Simulation summary

[HSE06+D3(BJ)] zinc-blende GaAs (F-43m): theoretical band gap Eg = 1.06 eV [experiment: band gap 1.43 eV (bulk)]
[PBE] Au2Fe9Ga10 (C2/m, monoclinic): highest spin moment of any atom = 2.280 μ_B
[MEAM (force field)] hcp lithium (P63/mmc, hexagonal), (11-20) plane strained biaxially by +3.6%: average volume per atom = 22.3 Å3/atom [experiment: unstrained Li (P63/mmc): volume 21.34 Å³/atom (78 K, diffraction)]
[PBEsol] Fe2MnNi9 (Cmmm, orthorhombic), (100) plane strained biaxially by +3%: average volume per atom = 11.1 Å3/atom
[r²SCAN] antiperovskite Cr3GaN: D(E) averaged from about 0.2 eV below to about 0.2 eV above EF = 0.920 states/eV per atom
[MS2] SnF2 (stannous fluoride) (Fm-3m, cubic): average volume per atom = 16.2 Å3/atom [experiment: SnF2 (P212121): volume 18.11 Å³/atom (diffraction)]
[PET-OMAD-S+D3(BJ) (machine-learned potential)] PdPtSe2S2, sheet, +0.75% uniaxial strain along a shortest lattice vector: strain energy Es = 0.527 meV/atom, uniaxial stress as force per unit width (positive for tension) = 0.445 N/m
[r²SCAN] VP3O9 (vanadium(III) metaphosphate) (Cc, monoclinic): net magnetic moment μ = 0.15 Bohr magnetons per atom
[PBE] CoCu (R-3m, rhombohedral): formation enthalpy = 0.13 eV atom⁻¹
[PBEsol] GeS2Sn4Te3 (I4mm, tetragonal), at p = 1 GPa: average volume per atom = 26.8 Å3/atom
[r²SCAN] SiGe5N8 (Pm), -0.75% uniaxial strain along [001]: effective mass of electrons = 0.29 m_e
[PBE] Mn5Sn3 (P63/mcm, hexagonal): net magnetic moment μ = 1.87 Bohr magnetons per atom [experiment: Mn5Sn3 (hexagonal NiIn type, P63/mmc): saturation moment per atom 0.769 μB]
[PBEsol] AlMnRhTa (F-43m, cubic): average volume per atom = 13.7 Å3/atom
[PBE] MnNi6Se8 (Fm-3m, cubic): net magnetic moment μ = 0.18 Bohr magnetons per atom
[LDA] Laves phase CsBi2 (Fd-3m), on the lattice of RbBi2: bulk modulus = 40 GPa
[HSE06] SrTiO3 (P4mm), on the lattice of BaTiO3: theoretical band gap Eg = 3.29 eV [experiment: unstrained SrTiO3 (cubic perovskite, Pm-3m): band gap 3.25 eV]